- MgHfPd2 (Fm-3m), +2% biaxial strain in the (111) plane: DFT (LDA) density of states within about 0.2 eV of the Fermi level 0.591 states/eV per atom, mean Fermi velocity 5.931 10⁵ m/s
- Hf2GeN (P6_3/mmc), +2.4% biaxial strain in (0001), no Poisson relaxation: DFT (PBEsol) density of states within about 0.2 eV of the Fermi level 0.373 states/eV per atom, energy relative to the unstrained cell 19.19 meV/atom, mean in-plane stress, positive in tension 8.127 GPa
- Hf3RuIn2 (P4/mmm): TM density of states within about 0.2 eV of the Fermi level 0.680 states/eV per atom
- TaOsP (P-62m): HSEsol density of states within about 0.2 eV of the Fermi level 0.559 states/eV per atom
- WPt2 (Immm), -2.25% strain along [100], no Poisson relaxation: DFT (PBEsol) density of states within about 0.2 eV of the Fermi level 0.529 states/eV per atom, mean Fermi velocity 5.978 10⁵ m/s, energy relative to the unstrained cell 13.82 meV/atom, uniaxial stress, positive in tension -13.98 GPa
- Co2NiGe2 (R3m), +1.6% [11-20] uniaxial strain: r²SCAN+SOC density of states within about 0.2 eV of the Fermi level 0.500 states/eV per atom
- body-centered cubic platinum: DFT (LDA) density of states within about 0.2 eV of the Fermi level 0.941 states/eV per atom, mean Fermi velocity 6.900 10⁵ m/s, energy relative to the fcc structure 119.0 meV/atom
- Sr2Ru4Si3Ge (Amm2), at a pressure of 10 GPa: optB86b-vdW density of states within about 0.2 eV of the Fermi level 0.365 states/eV per atom
- L10 CoPt (P4/mmm), +2% strain along [001], no Poisson relaxation: DFT (r2SCAN) density of states within about 0.2 eV of the Fermi level 0.748 states/eV per atom, mean Fermi velocity 4.673 10⁵ m/s, spin polarisation near the Fermi level -60.13 %, largest spin moment on one atom 2.184 μB, energy relative to the unstrained cell 4.985 meV/atom, uniaxial stress, positive in tension 5.704 GPa; vs experiment: CoPt (P4/mmm): ordered moment = 1.7 μB (for Co, on a powder)
- Pd5GeP (P4/mmm): HSEsol density of states within about 0.2 eV of the Fermi level 0.368 states/eV per atom
- V4Cu2CN (P-3m1): DFT (r2SCAN) density of states within about 0.2 eV of the Fermi level 0.757 states/eV per atom
- Ba3GeN (Pm-3m), at the lattice parameters of Ba3SnN: DFT (LDA) density of states within about 0.2 eV of the Fermi level 1.438 states/eV per atom
- Mo3Cr (Immm), +1% equibiaxial strain in (001): r²SCAN+rVV10 density of states within about 0.2 eV of the Fermi level 0.620 states/eV per atom, mean Fermi velocity 6.339 10⁵ m/s
- LaNiGa (P-6m2): DFT (LDA) density of states within about 0.2 eV of the Fermi level 0.813 states/eV per atom, mean Fermi velocity 4.043 10⁵ m/s
- Be2Ti (P6/mmm): hybrid DFT (HSE06) density of states within about 0.2 eV of the Fermi level 0.429 states/eV per atom, mean Fermi velocity 5.437 10⁵ m/s
- InGa2AlSb4 (C2/m): vdW-DF-C09 density of states within about 0.2 eV of the Fermi level 0.545 states/eV per atom
- CoPtSi2 (Pmc2_1): vdW-DF-cx density of states within about 0.2 eV of the Fermi level 0.245 states/eV per atom
- Mg2Rh (P-3m1): MS1 density of states within about 0.2 eV of the Fermi level 0.437 states/eV per atom
- Hf2RuCu (Fm-3m), -1.6% [110] uniaxial strain: DFT (r2SCAN) density of states within about 0.2 eV of the Fermi level 0.667 states/eV per atom, mean Fermi velocity 3.835 10⁵ m/s, energy relative to the unstrained cell 1.885 meV/atom, uniaxial stress, positive in tension -2.293 GPa
- MnIrTe (F-43m): DFT (LDA) density of states within about 0.2 eV of the Fermi level 0.435 states/eV per atom, mean Fermi velocity 4.609 10⁵ m/s, spin polarisation near the Fermi level 93.62 %, largest spin moment on one atom 3.533 μB
- YAg2Al (Fm-3m): DFT (r2SCAN) density of states within about 0.2 eV of the Fermi level 0.336 states/eV per atom, mean Fermi velocity 7.149 10⁵ m/s, Drude plasma energy (mean over directions) 4.918 eV, resistivity times mean free path, ρλ (mean over directions) 15.47 10⁻¹⁶ Ω m²
- ScHfCo4 (F-43m): WC density of states within about 0.2 eV of the Fermi level 1.126 states/eV per atom
- Pt2PdGa (Fmmm): DFT (PBEsol) density of states within about 0.2 eV of the Fermi level 0.572 states/eV per atom, shear modulus (Hill average) 62.28 GPa, Young's modulus (Hill average) 170.9 GPa, Poisson's ratio (Hill average) 0.372, longitudinal speed of sound in a polycrystal 4.364 km/s, transverse speed of sound in a polycrystal 1.968 km/s
- ScHf2N3 (P-3m1): AM05 density of states within about 0.2 eV of the Fermi level 0.245 states/eV per atom
- Pt3In2Cu (P-3m1), at the lattice parameters of Pt3Ag2Cu: DFT (LDA) density of states within about 0.2 eV of the Fermi level 0.543 states/eV per atom
- Au4Ga3 (I4/mmm), on the lattice of Au4Al3: DFT (r2SCAN) density of states within about 0.2 eV of the Fermi level 0.218 states/eV per atom
- ZnRh2 (Fd-3m): HSEsol density of states within about 0.2 eV of the Fermi level 0.576 states/eV per atom
- TaPd3 (Pmmn): WC density of states within about 0.2 eV of the Fermi level 0.535 states/eV per atom
- Hf2S (P63/mmc), +2.4% uniaxial strain along [11-20], other dimensions held: hybrid DFT (HSE06) density of states within about 0.2 eV of the Fermi level 0.315 states/eV per atom, energy relative to the unstrained cell 7.723 meV/atom, uniaxial stress, positive in tension 5.081 GPa
- CaCuF6 (R-3): DFT (LDA) (remark: doubtful: the average over energy may be far from the value at the Fermi level itself, and can even change the other way) density of states within about 0.2 eV of the Fermi level 0.653 states/eV per atom
- Hf2MoIn (P4/mmm), at a pressure of 2 GPa: DFT (PBEsol) density of states within about 0.2 eV of the Fermi level 0.556 states/eV per atom, mean Fermi velocity 4.312 10⁵ m/s
- SnSi2 (Imma): DFT (PBEsol) density of states within about 0.2 eV of the Fermi level 0.143 states/eV per atom